Simulation summary

1. Sc3GaAlN5 [R3m, No. 160], ε_[0001] = +3%, uniaxial: r²SCAN calculated band gap 2.56 eV
2. Lu2Si2O7 [Fd-3m, No. 227]: HSE calculated band gap 7.00 eV [experiment: Lu2Si2O7 (C2/m): optical gap = 7.15 eV (10 K, exciton peak in synchrotron VUV luminescence excitation)]
3. Ba2OsO6 [P-3m1]: HSE calculated band gap 2.22 eV
4. MgCdZr2Zn2 [Imma]: SOGGA11 calculated band gap 0.00 eV